{"compound": "NiAs-type NbS", "system": "+3% uniaxial strain along [1-100], other dimensions held", "method": "HSE12", "calculated energy gap [eV]": 0.00}
{"compound": "MoPd7Pt", "space_group": "Imm2", "method": "PET-OMat-S (machine-learned potential)", "wavenumber of the lowest-lying optical phonon at the Brillouin zone centre (negative if imaginary) [cm⁻¹]": 106.6}
{"compound": "BiNa2Tl", "space_group": "Pmmn", "method": "vdW-DF-cx", "remark": "doubtful: the gap is so narrow that the bands may be inverted", "hole effective mass (harmonic mean over directions) [m0]": 0.278}
{"compound": "PtY2Zn", "space_group": "P4/mmm", "method": "HSE06 hybrid DFT", "remark": "without LO-TO splitting", "highest phonon wavenumber at q = 0 (without LO–TO splitting) [cm⁻¹]": 192}
{"compound": "Co4FeMn", "space_group": "P6/mmm", "method": "LDA+SOC", "remark": "doubtful", "density of states within about 0.2 eV of the Fermi energy [states/eV per atom]": 1.321, "largest on-site spin moment [Bohr magnetons]": 2.450, "largest magnitude of the atomic orbital moment μL [Bohr magnetons]": 0.049}
{"compound": "C26H17F2NO4", "space_group": "P-1", "method": "rVV10", "calculated smallest valence-to-conduction band gap at the same k-point [eV]": 2.840}
{"compound": "Al4In2N5Sb", "space_group": "P3m1", "method": "vdW-DF3-opt2", "formation energy from the elements [eV/atom]": -0.69}
{"compound": "beta-tridymite O2Si", "space_group": "P6_3/mmc", "system": "+1.2% shear strain between [1-100] and [0001]", "method": "GLLB-SC", "electron band mass [m0]": 0.62, "experiment": "O2Si (amorphous): electron mass 0.5 m_e (film, tunnelling effective mass, thermally grown thin oxide, Fowler-Nordheim tunnelling)"}
{"compound": "2H-NbS2", "space_group": "P63/mmc", "method": "r2SCAN+D3(BJ)", "B0 [GPa]": 53, "experiment": "NbS2 (phase not stated): bulk modulus 57 GPa"}
{"compound": "Bi4La2O9", "space_group": "C2", "method": "EV93", "hole effective mass (harmonic mean over directions) [m0]": 2.162}
{"compound": "In2B2N3Sb", "space_group": "Imm2", "method": "MS2", "calculated energy gap [eV]": 0.00}
{"compound": "Co3PdTe8", "space_group": "C2/m", "method": "OFR2", "density of states within about 0.4 eV of the Fermi energy [states/eV per atom]": 0.520}
{"compound": "GeLiLuNi", "space_group": "F-43m", "method": "HSE06 hybrid DFT", "formation energy from the elements [eV/atom]": -0.62}
{"compound": "Cd3SbBr3", "space_group": "Pm", "method": "BLYP", "transverse sound velocity vt of the polycrystalline aggregate [km s⁻¹]": 1.144, "θD from elastic constants [K]": 109.7}
{"compound": "In3O7V", "space_group": "R3m", "system": "+2% biaxial strain in the (0001) plane, other dimensions held", "method": "HSE06 hybrid DFT", "calculated smallest valence-to-conduction band gap at the same k-point [eV]": 4.128, "strain energy [meV per atom]": 6.967, "direction-averaged in-plane stress σip (positive for tension) [GPa]": 4.107}
{"compound": "Cu2Pt3", "space_group": "R-3m", "method": "r2SCAN+SOC", "density of states within about 0.2 eV of the Fermi energy [states/eV per atom]": 0.824}
{"compound": "Mo4V3", "space_group": "I4/mmm", "method": "r2SCAN meta-GGA", "formation energy from the elements [eV/atom]": -0.13}
{"compound": "Cu2PbS2Se", "space_group": "Cc", "method": "GGA-PBEsol", "D_calc [g/cc]": 6.111, "average nearest-neighbor distance [Å]": 2.329, "cell length a [Å]": 6.843, "length of lattice vector b [Å]": 11.84, "unit-cell parameter c [Å]": 6.811, "β angle of the conventional unit cell [degrees]": 109.9}
{"compound": "C10H24P2O4", "space_group": "C2/m", "method": "RS-DDH", "calculated smallest valence-to-conduction band gap at the same k-point [eV]": 7.082}
{"compound": "Sc2Ir3PdSi4", "space_group": "P-4m2", "method": "PBEsol+U", "calculated energy gap [eV]": 0.00}
{"compound": "Ni3Ru5", "space_group": "Cmmm", "system": "on the lattice of Co5Ni3", "method": "GGA-PBEsol", "density of states within about 0.2 eV of the Fermi energy [states/eV per atom]": 0.990}
{"compound": "scheelite-type BaMoO4", "space_group": "I4_1/a", "method": "PET-MAD-S 1.6 (machine-learned potential)", "mean atomic volume [Å³ per atom]": 16.8, "experiment": "volume 16.67 Å³/atom (298 K, diffraction)"}
{"compound": "O′3-type Co2Na3O6Sb", "system": "spins parallel", "method": "AM05", "largest on-site spin moment [Bohr magnetons]": 2.495, "experiment": "Co2Na3O6Sb (C2/m): ordered moment 1.79 μB (for Co, 1.5 K, neutron powder diffraction)"}
{"compound": "half-Heusler GeNiTi", "space_group": "F-43m", "system": "+0.8% uniaxial strain along [111]", "method": "HSE06 hybrid DFT", "calculated smallest valence-to-conduction band gap at the same k-point [eV]": 1.802, "hole effective mass (harmonic mean over directions) [m0]": 0.723, "strain energy [meV per atom]": 0.767, "uniaxial stress (+ tensile, − compressive) [GPa]": 2.082}
{"compound": "AuCrPPt4", "space_group": "P4/mmm", "method": "GGA-PBEsol", "remark": "without LO-TO splitting", "highest phonon wavenumber at q = 0 (without LO–TO splitting) [cm⁻¹]": 352}
{"compound": "AgZn5", "space_group": "P-62m", "method": "HSE06 hybrid DFT", "density of states within about 0.2 eV of the Fermi energy [states/eV per atom]": 0.136}
{"compound": "H4LiLu", "space_group": "I4_1/a", "method": "PET-MAD-S 1.6 (machine-learned potential)", "VRH shear modulus G [GPa]": 22.88, "aggregate Young's modulus Y (VRH) [GPa]": 60.14, "second-order elastic constant C11 [GPa]": 81.77, "second-order elastic constant C12 [GPa]": 31.90, "second-order elastic constant C13 [GPa]": 35.82, "second-order elastic constant C33 [GPa]": 125.1}
{"compound": "BaFeLaO6Ti", "space_group": "I-4", "method": "vdW-DF2", "remark": "not the ground state; doubtful: it includes the strain energy of another functional's geometry", "formation energy from the elements [eV/atom]": -3.09}
{"compound": "CsNbO4Rb2", "space_group": "I-42m", "method": "evGW0@r2SCAN", "calculated energy gap [eV]": 5.47}
{"compound": "Ag2CaPbSSe3", "space_group": "P1", "method": "PET-MAD-S 1.6 (machine-learned potential)", "mean atomic volume [Å³ per atom]": 25.9}
{"compound": "Sr2Au10AlGa", "space_group": "P-4m2", "system": "-2% uniaxial strain along [001]", "method": "GGA-PBEsol", "mean atomic volume [Å³ per atom]": 19.0}
{"compound": "CMo2P2Sr2", "space_group": "C2/m", "method": "MACE-MPA-0 (machine-learned potential)", "VRH shear modulus G [GPa]": 36.80, "aggregate Young's modulus Y (VRH) [GPa]": 95.52, "νH": 0.298, "longitudinal sound velocity vl (polycrystalline) [km s⁻¹]": 4.938, "transverse sound velocity vt of the polycrystalline aggregate [km s⁻¹]": 2.650, "θD from elastic constants [K]": 324.7}